compound & space group & measured & theory & average volume per atom [Å³ per atom] \\
\hline
orthorhombic ReSi$_{4}$V & F222 & - & r²SCAN & 12.6 \\
LiRh$_{2}$Sb & Fm$\bar{3}$m & - & r²SCAN & 14.5 \\
Li3YSb2 & P-3m1 & - & r²SCAN & 21.4 \\
Hf$_{3}$Tc$_{3}$GaGe$_{2}$ & P$\bar{6}$2m & - & r²SCAN & 16.4 \\
RbBS$_{2}$ & R3m & RbBS2 (R-3c): volume 26.48 Å³/atom (diffraction) & r²SCAN+rVV10 & 28.5 \\
LaInGeO & P4/nmm & - & r²SCAN & 21.4 \\
KCoO$_{2}$ & P6$_{3}$/mmc & KCoO2 (P4/nmm): volume 14.36 Å³/atom (diffraction) & r²SCAN+rVV10 & 10.8 \\
LiSbTeO$_{6}$ & R3 & - & vdW-DF-cx & 13.1 \\
sodium tetrachlorogallate & I$\bar{4}$ & - & r²SCAN+rVV10 & 27.9 \\
TaNb$_{4}$Sb$_{2}$Te$_{2}$ & Cm & - & r²SCAN+rVV10 & 21.6 \\
TaCuZn & Imma & - & GGA-PBE & 14.4 \\
EuS$_{2}$ & P2$_{1}$/c & - & r²SCAN & 22.0 \\
RuIrSb$_{2}$ & P2$_{1}$/c & - & r²SCAN & 18.7 \\
Rb$_{3}$LuF$_{6}$ & C2/c & - & r²SCAN & 20.4 \\
SrCdSe$_{2}$ & P3m1 & - & r²SCAN & 30.6 \\
HfRh2Pt & P4/mmm & - & r²SCAN & 15.3 \\